Calculated properties

Calculations on ordered Mg0.2Zn0.8S0.2Se0.8 [R3m] (+0.75% biaxial strain in the (10-10) plane) with MACE-MPA-0 (machine-learned potential) yield a strain energy Es of 0.828 meV/atom and an average in-plane stress (σxx + σyy)/2 (tensile > 0) of 0.742 GPa.
With PBEsol+SOC, we obtain for PdNi2 [C2/m] a total magnetic moment per atom of 0.56 μ_B/atom.
Calculations on hcp Co [P6_3/mmc] (spins parallel) with PBEsol yield a volume per atom of 10.3 A^3/atom. Experimentally, Co (P63/mmc) has a volume of 11.08 Å³/atom (diffraction).
Calculations on C20H12N4S4 [C2/c] with r2SCAN+D3(BJ) yield a Voigt–Reuss–Hill shear modulus of 6.44 GPa, an isotropic Young's modulus in the Voigt–Reuss–Hill (VRH) scheme of 16.56 GPa and a Poisson's ratio (Voigt–Reuss–Hill average) of 0.286.
Calculations on MoRu2 [C2/m] (+3% uniaxial strain along [100]) with PET-OMat-S (machine-learned potential) yield a strain energy Es of 12.01 meV/atom and a uniaxial stress (tension positive) of 8.640 GPa.
Calculations on TiMn2Se6 [P-3m1] with HSE12 yield a total magnetic moment per atom of 0.67 μ_B/atom.
With B1WC, we obtain for CdHgZn4Se6 [P3m1] a computed smallest direct gap of 1.089 eV.
Calculations on Bi2YInO6 [Pc] (+2.4% biaxial strain in the (001) plane) with r2SCAN (remark: doubtful) yield a harmonic average of the effective mass of holes over crystal directions of 2.029 m₀.